CaF2-type platinum dialuminide by PET-OMAD-S (machine-learned potential) -> Hill-averaged shear modulus GH 45.35 GPa, Young's modulus E in the Hill approximation 122.2 GPa, C11 181.5 GPa, C12 108.9 GPa, C44 52.62 GPa, VRH Poisson's ratio 0.347
trigonal Na6S5O (P31m), (0001)-plane biaxial strain: -1.5% by r2SCAN -> total energy per atom referenced to zero strain 2.032 meV per atom, average in-plane normal stress (+ tensile, − compressive) -1.067 GPa
tetragonal Mg3SeTe2 (I-4m2) by MACE-MPA-0 (machine-learned potential) -> volume 31.7 Å3/atom
NiFe2 (Fm-3m) by PET-OMat-S (machine-learned potential) -> volume 13.5 Å3/atom
cubic thallium hexachlorostannate (Fm-3m), (001)-plane biaxial strain: -3.6% by PBEsol -> total energy per atom referenced to zero strain 7.236 meV per atom, average in-plane normal stress (+ tensile, − compressive) -1.360 GPa
cubic CsRbSnI6 (F-43m) by optB88-vdW (remark: doubtful) -> Hill-averaged shear modulus GH 4.20 GPa, Young's modulus E in the Hill approximation 11.58 GPa, C11 17.26 GPa, C12 15.63 GPa, C44 10.40 GPa, VRH Poisson's ratio 0.381
orthorhombic ordered WSn0.2Si1.8 (Fmm2) by PBE -> D(E) averaged from about 0.4 eV below to about 0.4 eV above EF 0.152 states/eV per atom
BiSb3S6, two-dimensional structure by HSE06 (remark: doubtful: the cells may differ in a second way, such as a distortion that only some of them made, so their differences needn't come from the stated change) -> E_vac − E_CBM 3.67 eV
tetragonal ordered HfGe0.5Si0.5O4 (I-4) by PBEsol -> electron band mass 1.20 mₑ
tetragonal TaSbO5 (I4mm) by r2SCAN+rVV10 (remark: doubtful: it includes the strain energy of another functional's geometry) -> formation energy per atom -2.09 eV/atom
CoI2, sheet by PBEsol -> lowest zone-centre optic mode frequency (negative when imaginary) 74.48 cm-1
orthorhombic MnFe2NiB2 (Fmm2) by PET-OMat-S (machine-learned potential) -> Hill-averaged shear modulus GH 121.1 GPa, Young's modulus E in the Hill approximation 307.5 GPa, VRH Poisson's ratio 0.270, longitudinal acoustic velocity (polycrystalline average) 7.169 km s⁻¹, transverse elastic wave velocity in the polycrystal 4.027 km s⁻¹, Debye temperature (elastic) 637.8 K
NaTaO3 (R3c) by PET-OMat-S (machine-learned potential) -> volume 12.2 Å3/atom; vs experiment: NaTaO3 (Pnma): volume = 11.74 Å³/atom (diffraction)
B2 nickel monoaluminide (Pm-3m), at p = 8 GPa by r2SCAN -> D(E) averaged from about 0.2 eV below to about 0.2 eV above EF 0.381 states/eV per atom, Fermi-surface average of vF 7.800 10⁵ m/s, m.p. 2429 K; vs experiment: NiAl (Pm-3m) at ambient pressure: melting point = 1912 K
rutile titanium dioxide, (001)-plane biaxial strain: +0.75% by TPSS -> calculated band gap Eg 2.08 eV; vs experiment: unstrained TiO2 (rutile, P42/mnm): band gap = 3.0 eV
SnMoS4, two-dimensional structure, +2% in-plane biaxial strain by PBE -> D(E) averaged from about 0.2 eV below to about 0.2 eV above EF 0.422 states/eV per atom, total energy per atom referenced to zero strain 7.105 meV per atom, average in-plane stress (tensile positive) 1.557 N/m
rhombohedral TaNb3CO3 (R3m) by PBE -> calculated band gap Eg 0.00 eV
Ag (Fm-3m) by PBE -> D(E) averaged from about 0.2 eV below to about 0.2 eV above EF 0.275 states/eV per atom, Fermi-surface average of vF 13.95 10⁵ m/s
cubic ScLaO3, using the ScInO3 cell parameters by revPBE -> K0 149 GPa
orthorhombic ordered Hf0.5Zr0.5TaSi2 (Pmm2), (001)-plane biaxial strain: +1% by LDA -> D(E) averaged from about 0.2 eV below to about 0.2 eV above EF 0.436 states/eV per atom, total energy per atom referenced to zero strain 2.229 meV per atom, average in-plane normal stress (+ tensile, − compressive) 2.208 GPa
hexagonal MgCd2S3 (P6_3mc) by WC -> calculated band gap Eg 1.46 eV
InGaAl2N4 (Pm), +4.5% shear strain between [001] and [010] by HSE06@PBE -> calculated band gap Eg 2.70 eV
rhombohedral InBP2 (R3m), at p = 4.5 GPa by PBEsol -> unit-cell edge length a 3.536 Å, c lattice constant 18.74 Å, volumetric mass density 4.604 g cm⁻³, mean distance to the closest neighbouring atom 2.092 Å, shortest B–neighbor distance in the first coordination shell 1.918 Å, largest B–ligand distance in the first coordination shell 2.119 Å
rhombohedral Zr3N (R-3c), -2.25% (0001) biaxial strain, out-of-plane dimension fixed by PET-OMAD-S (machine-learned potential) (remark: without LO-TO splitting) -> highest Γ-point phonon frequency 553 cm-1
tetragonal MgGa2GeN4 (I-4), (110)-plane biaxial strain: -1.5% by PET-MAD-S 1.6 (machine-learned potential) -> volume 11.3 Å3/atom
orthorhombic molybdenum(VI) oxide (Cmcm) by LDA (remark: doubtful: it includes the strain energy of another functional's geometry) -> energy difference ΔE with respect to the P21/m phase 20.03 meV per atom
trigonal ordered AlSb0.75As0.25 (P3m1) by PBEsol (remark: doubtful: it includes the strain energy of another functional's geometry) -> formation energy per atom -0.13 eV/atom
monoclinic tungsten diarsenide (C2/m) by r2SCAN -> D(E) averaged from about 0.2 eV below to about 0.2 eV above EF 0.378 states/eV per atom
trigonal Li2AgHF2 (P-3m1) by PBE+D3(BJ) (remark: doubtful: the gap is so narrow that the bands may be crossed or inverted) -> calculated direct gap Eg,dir 2.315 eV
trigonal CoPtCu (P3m1), (0001)-plane biaxial strain: -0.8% by MACE-MPA-0 (machine-learned potential) -> volume 13.1 Å3/atom
cubic ZrNbFe4 (F-43m) by PBEsol (remark: doubtful: it includes the strain energy of another functional's geometry) -> formation energy per atom -0.23 eV/atom
cubic sodium thallide (Fd-3m), (110)-plane biaxial strain: +1% by PET-MAD-S 1.6 (machine-learned potential) -> total energy per atom referenced to zero strain 0.663 meV per atom, average in-plane normal stress (+ tensile, − compressive) 0.396 GPa